SnPtS₄ (P3m1, trigonal) was studied in PET-OMat-S+D3(BJ) (machine-learned potential), where its volume equals 20.3 Å³/atom.
Within r2SCAN, TiSi (titanium monosilicide) (Cmmm, orthorhombic) (-2.4% uniaxial strain along [001]) is found to have a density of states within about 0.2 eV of the Fermi level of 0.532 states/eV per atom and a mean Fermi velocity of 4.859 10⁵ m/s.
Mg2Bi (P6/mmm) was studied in PBEsol, where its calculated band gap equals 0.00 eV.
Sc₄Al₃N₇ (Immm, orthorhombic) (-1.2% biaxial strain in the (001) plane) was studied in PBEsol, where its volume equals 9.8 Å³/atom.
LuIn₃ (Pm-3m, cubic) was studied in r2SCAN+SOC, where its Poisson's ratio (Hill average) equals 0.309, its longitudinal speed of sound in a polycrystal equals 3.297 km/s, its transverse speed of sound in a polycrystal equals 1.734 km/s and its elastic Debye temperature equals 201.1 K. In the lab, it shows a Debye temperature of 151 K (single crystal, Grüneisen-Bloch fit to resistivity).
Within SevenNet-l3i5 (machine-learned potential), Ti₅Al₂C₃ MAX phase is found to have an energy of formation of -0.81 eV/atom.
2H-molybdenum ditelluride (P6₃/mmc, hexagonal) was studied in rev-vdW-DF2, where its lowest optical phonon at the zone centre (negative if imaginary) equals 24.59 cm⁻¹.
Zr₂Ti₂NbN₅ (Immm, orthorhombic) (+3% biaxial strain in the (100) plane) was studied in MACE-MPA-0 (machine-learned potential), where its energy relative to the unstrained cell equals 24.76 meV/atom and its mean in-plane stress, positive in tension equals 11.64 GPa.
SrTi₂HfO₆ (P4/mmm, tetragonal) was studied in LAK, where its density of states within about 0.2 eV of the Fermi level equals 0.489 states/eV per atom.
SnSi₅C₄Ge₂ (Cm, monoclinic) (+2.25% biaxial strain in the (010) plane, other dimensions held) was studied in SevenNet-l3i5 (machine-learned potential), where its energy relative to the unstrained cell equals 12.40 meV/atom and its mean in-plane stress, positive in tension equals 5.874 GPa.
Within vdW-DF-C09, MoSeTe (Pm, monoclinic) (+1.6% biaxial strain in the (001) plane, other dimensions held) is found to have a hole mass (harmonic mean over directions) of 1.319 m_e, an energy relative to the unstrained cell of 6.350 meV/atom and a mean in-plane stress, positive in tension of 2.672 GPa.
HgSiN2 (P3m1) (at 10 GPa) was studied in AM05 (remark: doubtful), where its density of states within about 0.2 eV of the Fermi level equals 0.075 states/eV per atom.
Cs2Ge2Cl3Br3 (P-4m2) (on the lattice of Cs2Sn2Cl3Br3) was studied in HSE06, where its calculated smallest direct gap equals 2.127 eV.
Within r2SCAN, ScBN₂ (I4₁/amd, tetragonal) (at 5 GPa) (remark: doubtful) is found to have an enthalpy relative to the P3m1 structure of -115.1 meV/atom.
Within PBEsol+D3, Ga₃AlO₆ (Cm, monoclinic) (+1.6% uniaxial strain along [010], other dimensions held) (remark: doubtful) is found to have a hole mass (harmonic mean over directions) of 3.785 m_e.
Ga₃AlN₄ (Cm, monoclinic) (+1.5% uniaxial strain along [001]) was studied in vdW-DF, where its calculated smallest direct gap equals 2.587 eV. As measured, Ga3AlN4 (alloy, P63mc) has a band gap of 3.95 eV (film, 106 nm, 300 K, spectroscopic ellipsometry).